TiNbCN [R3m], on the lattice of ZrNbCN / r2SCAN / calculated band gap: 0.00 eV
CeN (cerium nitride) [Fm-3m] / SevenNet-l3i5 (machine-learned potential) / volume: 16.1 Å³ per atom; vs observed: volume = 15.73 Å³/atom (diffraction)